monoclinic AlTi₄N₅ (space group C2/m) / PBE / DOS within ~0.2 eV of E_F 0.318 states/eV per atom
monoclinic Nb₂AlLaO₈ (space group C2) / LDA / average volume per atom 12 Å³ per atom
orthorhombic Sb₂CO₅ (space group Imm2) / LDA / average electron effective mass 0.54 m_0
hexagonal PdWGe (space group P6̄2m) / PBEsol / DOS within ~0.2 eV of E_F 0.694 states/eV per atom
α-NaS (space group P-62m), +1% biaxial strain in the (0001) plane / PBE / average volume per atom 23 Å³ per atom [expt.: unstrained NaS (R-3m): volume 26.23 Å³/atom (diffraction)]
rhombohedral HgCdSSe (space group R3m), under biaxial strain of -1% in the (0001) plane / PET-MAD-S 1.6 (machine-learned potential) / lowest optical phonon frequency at Γ (imaginary shown as negative) 26.56 1/cm
PtPdSi2 (space group Pmn21), +2.4% uniaxial strain along [100] / PET-MAD-S 1.6 (machine-learned potential) / strain energy per atom 3.001 meV atom⁻¹ / σ_uniaxial (tensile > 0) 2.672 GPa
CoPd (space group Pmm2), spins alternating (010) planes / PBEsol / average volume per atom 13 Å³ per atom
rhombohedral RuBiO₃ (space group R3c), under biaxial strain of +0.8% in the (0001) plane / LDA / DOS within ~0.2 eV of E_F 0.625 states/eV per atom / strain energy per atom 1.980 meV atom⁻¹ / ⟨σ_∥⟩ (tension positive) 3.259 GPa
monoclinic Cd₂Mg₂Te₃Se (space group C2) / HSE06@PBE / calculated direct gap E_g,dir 2.207 eV
Mo2TiSe6 (space group P-3m1) / LDA / DOS within ~0.2 eV of E_F 0.429 states/eV per atom
rhombohedral Cr₂FeMn₃O₈ (space group R3̄m) / r2SCAN / largest atomic spin magnetic moment 4.390 μ_B